Calculated properties

orthorhombic ZnCd3Se2Te2 [Cmm2]
functional: revPBE0
theoretical smallest direct gap: 2.134 eV

tetragonal potassium gallium chloride K2GaCl5 [I4mm]
functional: r2SCAN+D3(BJ)-ATM
electron effective mass: 0.63 electron masses

cubic Ba2SbO6 [Fm-3m]
functional: DFT (PBEsol)
remark: doubtful: a missing or small moment may come from starting with too little spin, or none
density of states within about 0.2 eV of the Fermi level: 1.421 states/eV per atom

tetragonal Ti-Ta-Mo compound TiTa2Mo5 [I4/mmm]
functional: EAM (force field)
remark: without LO-TO splitting
highest zone-center phonon: 297 cm⁻¹

monoclinic SrSeF6 [C2/m]
functional: SG4
remark: doubtful
hole mass (harmonic mean over directions): 1.415 m_e

trigonal ordered Mg0.5Hg0.5S [P3m1]
functional: DFT (r2SCAN)
density: 4.930 g/cm³
mean distance to the nearest neighbour: 2.484 Å
lattice constant a: 4.108 Å
lattice constant c: 6.661 Å
shortest distance from Hg to another atom: 2.556 Å

monoclinic CaSnP2O8 [C2/m]
functional: DFT (PBEsol)
bulk modulus: 73 GPa

trigonal TiZrSSe3 [P3m1]
functional: DFT (LDA)
remark: doubtful: it includes the strain energy of another functional's geometry
formation energy: -1.38 eV per atom

cubic Mg-Ti-Rh-Tl compound MgTiRhTl [F-43m]
functional: DFT (PBEsol)
lowest optical phonon at the zone centre (negative if imaginary): 143.7 cm⁻¹
birefringence (extraordinary less ordinary index): 0.000

tetragonal magnesium aluminum selenide MgAl2Se4 [P-42m]
functional: HSE12
theoretical band gap: 3.49 eV

orthorhombic hafnium zirconium aluminum carbide Hf2ZrAlC4 [Pmmm]
functional: DFT (PBEsol)
bulk modulus: 223 GPa

trigonal zirconium niobium tungsten nitride Zr3Nb2WN6 [P3m1]
functional: MACE-MPA-0 (machine-learned potential)
bulk modulus: 272 GPa

tetragonal La-Pd-Au compound LaPd2Au4 [I4/mmm]
functional: DFT (r2SCAN)
density: 14.10 g/cm³
mean distance to the nearest neighbour: 2.790 Å
lattice constant a: 7.028 Å
lattice constant c: 5.432 Å
mean distance from the La site to its 20 nearest neighbours: 3.449 Å

Ca4AsSeSCl [I-4m2], +1% uniaxial strain along [100], other dimensions held
functional: DFT (PBEsol)
remark: doubtful
mean electronic relative permittivity: 6.141
long-wavelength refractive index (mean over directions): 2.478

triclinic Ba-Ca-Ga-Sn compound Ba2Ca2GaSn [P-1]
functional: DFT (PBEsol)
volume: 35.5 Å³ per atom

monoclinic zirconium sulfide ZrS3 [P2_1/m], +1.5% uniaxial strain parallel to [010]
functional: DFT (LDA)
theoretical band gap: 1.00 eV
experiment: unstrained ZrS3 (ZrSe3 type, P21/m): optical gap = 2.2 eV (optical absorption)

rhombohedral BaCaBiSbO6 [R3]
functional: DFT (PBEsol)
volume: 14.8 Å³ per atom

tetragonal V-Pt compound VPt [P4/mmm], biaxial ε∥ = +2%, (001) plane
functional: r2SCAN-L
volume: 14.6 Å³ per atom
experiment: unstrained VPt (P4/mmm): volume = 14.08 Å³/atom (diffraction)

trigonal ZrVCSi [P-3m1]
functional: optB88-vdW
volume: 13.9 Å³ per atom

orthorhombic Cd3S2Se [Immm]
functional: MACE-MPA-0 (machine-learned potential)
lowest optical phonon at the zone centre (negative if imaginary): 53.44 cm⁻¹

trigonal Zr-Ta-Mo compound ZrTa2Mo6 [P-31m]
functional: LAK
density of states within about 0.2 eV of the Fermi level: 0.687 states/eV per atom

tetragonal Ca-Mg-Cu compound CaMgCu [I4mm]
functional: TM
volume: 21.6 Å³ per atom

orthorhombic Sc-Cd compound Sc2Cd [Cmcm], at the lattice parameters of Sc2Zn
functional: r2SCAN+SOC
density of states within about 0.2 eV of the Fermi level: 1.043 states/eV per atom

orthorhombic Pt-Pd compound Pt5Pd [Cmmm]
functional: MACE-MPA-0 (machine-learned potential)
volume: 15.6 Å³ per atom

rhombohedral SrCaZrPbO6 [R3], -1.6% uniaxial strain parallel to [1-100]
functional: evGW0@PBEsol
theoretical smallest direct gap: 3.974 eV

monoclinic Hf2Pt2Se7Te [Pm]
functional: HSE06+D3(BJ)
remark: doubtful: it includes the strain energy of another functional's geometry
formation energy: -0.87 eV per atom

trigonal tin germanide SnGe2 [P-3m1], biaxial ε∥ = +1%, (0001) plane
functional: PET-OMat-S (machine-learned potential)
energy relative to the unstrained cell: 1.967 meV/atom
mean in-plane stress, positive in tension: 1.106 GPa

monoclinic tin lead silicide Sn2PbSi5 [Cm]
functional: revM06
theoretical band gap: 1.40 eV

hexagonal niobium palladium germanide NbPdGe [P6_3/mmc]
functional: hybrid DFT (HSE06)
bulk modulus: 194 GPa

triclinic BaSrTaNbO7 [P1]
functional: DFT (r2SCAN)
remark: doubtful
electron effective mass: 2.05 electron masses

rhombohedral cesium rhenium chloride CsReCl6 [R-3]
functional: rev-vdW-DF2
density of states within about 0.2 eV of the Fermi level: 0.638 states/eV per atom
spin polarisation near the Fermi level: 99.99 %
largest spin moment on one atom: 1.522 μB

tetragonal Ni-Au-Cu compound Ni2AuCu [P4/mmm]
functional: DFT (LDA)
theoretical band gap: 0.00 eV